Within SOGGA11, tetragonal CaFe2B2 (I4/mmm) (remark: doubtful: it includes the strain energy of another functional's geometry) is found to have an energy of formation of -0.30 eV/atom. Within WC, InAlS3 (R3c) (-1% biaxial strain in the (0001) plane) is found to have an energy relative to the unstrained cell of 2.392 meV/atom and a mean in-plane stress, positive in tension of -1.939 GPa. Within TASK, Rb2LiAuH6 (I4/mmm) (-0.5% uniaxial strain along [100]) (remark: doubtful) is found to have a hole mass (harmonic mean over directions) of 1.111 m_e. rhombohedral SrVF6 (R-3m) (lattice parameters set to BaVF6 values) was studied in HSE06 hybrid DFT, where its mean distance to the nearest neighbour equals 1.970 Å and its mean distance from the Sr site to its 12 nearest neighbours equals 2.854 Å. trigonal ZnPbSeTe (P3m1) was studied in DFT-LDA, where its volume equals 31.1 Å³/atom. orthorhombic FeMn2Si2 (Immm) was studied in HSE06 hybrid DFT (remark: doubtful: it relaxed to a cell whose proportions differ from the given one's by over 8%), where its computed band gap equals 0.00 eV. orthorhombic Sr3C (Cmme) (under 0.5 GPa pressure) was studied in DFT (PBEsol), where its volume equals 33.4 Å³/atom. Within DFT (PBEsol), PtPd2Al (P4/mmm) is found to have a bulk modulus of 212 GPa. tetragonal YbTaO4 (I41/amd) was studied in PET-OMat-S (machine-learned potential), where its volume equals 14.4 Å³/atom. In experiments on YbTaO4 (P2/c), the volume is 11.96 Å³/atom (diffraction). ZnWO4 (P2/c) was studied in DFT (PBEsol) (remark: doubtful), where its hole mass (harmonic mean over directions) equals 1.068 m_e. Within SevenNet-l3i5 (machine-learned potential), trigonal Nb2C (P-3m1) is found to have a lowest optical phonon at the zone centre (negative if imaginary) of 162.6 cm⁻¹. Within HSE06 hybrid DFT, cubic MgLa3O (Pm-3m) (under 1 GPa pressure) is found to have a density of states within about 0.2 eV of the Fermi level of 0.537 states/eV per atom.